PBE0 predicts that natisite-type Li2TiGeO5 has a lattice constant a of 6.591 Å and a lattice constant c of 4.451 Å. Measurements on Li2TiGeO5 (P4/nmm) find a = 6.611, c = 4.437 Å (X-ray powder diffraction).